Computed values

brownmillerite-type Sr$_2$Co$_2$O$_5$ (space group Ima2) / HSE06 / c$_{33}$: 194 GPa / c$_{44}$: 52.9 GPa / c$_{66}$: 62.2 GPa
rock-salt tin(II) telluride (space group Fm$\bar{3}$m) / PBE / c$_{33}$: 115 GPa / c$_{44}$: 16.8 GPa / c$_{66}$: 16.8 GPa; vs measured: C44 = 11.72 GPa (298 K)
monoclinic lead chromate (space group P2$_1$/c) / r2SCAN+D3 (remark: D3 may have made this false) / c$_{33}$: 80.0 GPa / c$_{44}$: 27.4 GPa / c$_{66}$: 17.9 GPa
B2 TiCo (space group Pm$\bar{3}$m) / r²SCAN / c$_{33}$: 277 GPa / c$_{44}$: 91.5 GPa / c$_{66}$: 91.5 GPa; vs measured: C44 = 68 GPa (rectangular parallelepiped resonance)
Zr$_2$InC MAX phase / vdW-DF-cx / c$_{33}$: 229 GPa / c$_{44}$: 78.9 GPa / c$_{66}$: 98.2 GPa
cubic Laves phase lanthanum dialuminide / vdW-DF2 / c$_{33}$: 123 GPa / c$_{44}$: 35.3 GPa / c$_{66}$: 35.3 GPa
alpha-arsenic tritelluride / LDA / c$_{33}$: 58.8 GPa / c$_{44}$: 51.4 GPa / c$_{66}$: 20.8 GPa
cubic beryllium carbide (space group Fm$\bar{3}$m) / r2SCAN0 / c$_{33}$: 632 GPa / c$_{44}$: 222 GPa / c$_{66}$: 222 GPa
CaPtO3 (space group Cmcm) / revPBE+D3 / c$_{33}$: 310 GPa / c$_{44}$: 67.2 GPa / c$_{66}$: 88.4 GPa
tephroite (manganese orthosilicate) / MS2 / c$_{33}$: 244 GPa / c$_{44}$: 46.5 GPa / c$_{66}$: 37.9 GPa
theta-CuAl2 (space group I4/mcm) / MS2 / c$_{33}$: 211 GPa / c$_{44}$: 33.5 GPa / c$_{66}$: 52.8 GPa
tetragonal titanium beryllide / r2SCANh / c$_{33}$: 339 GPa / c$_{44}$: 142 GPa / c$_{66}$: 126 GPa
gray As (space group R-3m) / HSEsol (remark: it relaxed far from the starting structure) / c$_{33}$: 5.1 GPa / c$_{44}$: 1.7 GPa / c$_{66}$: 50.9 GPa; vs measured: C33 = 58.7 GPa (single crystal, ultrasonic pulse echo), C44 = 22.6 GPa (α-As), C66 = 50 GPa (single crystal, ultrasonic pulse echo)
body-centered cubic molybdenum / optB86b-vdW / c$_{33}$: 476 GPa / c$_{44}$: 104 GPa / c$_{66}$: 104 GPa; vs measured: C44 = 109.5 GPa (bcc, single crystal, 300 K)
jamesonite (Pb$_4$FeSb$_6$S$_{14}$) / r²SCAN / c$_{33}$: 48.4 GPa / c$_{44}$: 20.0 GPa / c$_{66}$: 10.3 GPa
cubic magnesium oxide (space group Fm$\bar{3}$m) / r2SCAN+D3 / c$_{33}$: 329 GPa / c$_{44}$: 159 GPa / c$_{66}$: 159 GPa; vs measured: C44 = 148 GPa (single crystal, 293 K, ultrasonic)
rock-salt AgBr (space group Fm-3m) / BEEF-vdW / c$_{33}$: 47.0 GPa / c$_{44}$: 7.3 GPa / c$_{66}$: 7.3 GPa; vs measured: C44 = 7.3 GPa (single crystal, 298 K)
galena (lead(II) sulfide) / r2SCAN+rVV10 / c$_{33}$: 149 GPa / c$_{44}$: 20.1 GPa / c$_{66}$: 20.1 GPa; vs measured: C44 = 24.8 GPa (galena, single crystal, 298 K)
dioptase (CuSiO$_3$·H$_2$O) / BLYP / c$_{33}$: 150 GPa / c$_{44}$: 38.2 GPa / c$_{66}$: 36.7 GPa
chalcopyrite zinc germanium arsenide / r²SCAN / c$_{33}$: 110 GPa / c$_{44}$: 57.1 GPa / c$_{66}$: 55.9 GPa
rhombohedral Na$_2$Mg(CO$_3$)$_2$ (space group R$\bar{3}$) / rev-vdW-DF2 / c$_{33}$: 101 GPa / c$_{44}$: 23.6 GPa / c$_{66}$: 64.5 GPa
rutile tin dioxide / r²SCAN / c$_{33}$: 438 GPa / c$_{44}$: 99.6 GPa / c$_{66}$: 205 GPa; vs measured: C33 = 449.6 GPa (cassiterite (rutile structure), 298 K), C44 = 103.7 GPa (single crystal), C66 = 207.4 GPa (cassiterite (rutile structure), 298 K)
NaCl-type cesium hydride / r2SCAN0 / c$_{33}$: 24.7 GPa / c$_{44}$: 4.8 GPa / c$_{66}$: 4.8 GPa
tetragonal CeRhIn$_5$ (space group P4/mmm) / LDA / c$_{33}$: 148 GPa / c$_{44}$: 51.6 GPa / c$_{66}$: 43.0 GPa; vs measured: C33 = 141.4 GPa (tetragonal HoCoGa5 type, single crystal, 300 K, resonant ultrasound spectroscopy), C44 = 43.4 GPa (tetragonal HoCoGa5 type, single crystal, 300 K, resonant ultrasound spectroscopy), C66 = 41.8 GPa (tetragonal HoCoGa5 type, single crystal, 300 K, resonant ultrasound spectroscopy)
MnSiO3 (space group P21/c) / RPBE / c$_{33}$: 124 GPa / c$_{44}$: 34.2 GPa / c$_{66}$: 16.2 GPa
Y-124 (Y-124) / optB86b-vdW / c$_{33}$: 189 GPa / c$_{44}$: 15.8 GPa / c$_{66}$: 54.8 GPa
rock-salt europium selenide (space group Fm$\bar{3}$m) / rev-vdW-DF2 / c$_{33}$: 132 GPa / c$_{44}$: 22.6 GPa / c$_{66}$: 22.6 GPa; vs measured: C44 = 22.8 GPa (NaCl type, single crystal)
rutile zinc fluoride / PBEsol / c$_{33}$: 198 GPa / c$_{44}$: 34.5 GPa / c$_{66}$: 81.3 GPa; vs measured: C33 = 192.2 GPa, C44 = 39.5 GPa, C66 = 80.7 GPa
α-WB (space group I41/amd) / SCAN / c$_{33}$: 610 GPa / c$_{44}$: 221 GPa / c$_{66}$: 248 GPa
chalcopyrite copper aluminum disulfide (space group I$\bar{4}$2d) / revPBE / c$_{33}$: 106 GPa / c$_{44}$: 47.4 GPa / c$_{66}$: 46.5 GPa
orthorhombic Fe$_4$O$_5$ (space group Cmcm) / HSEsol / c$_{33}$: 306 GPa / c$_{44}$: 86.2 GPa / c$_{66}$: 98.5 GPa
CaB6 (space group Pm-3m) / PBEsol / c$_{33}$: 444 GPa / c$_{44}$: 38.6 GPa / c$_{66}$: 38.6 GPa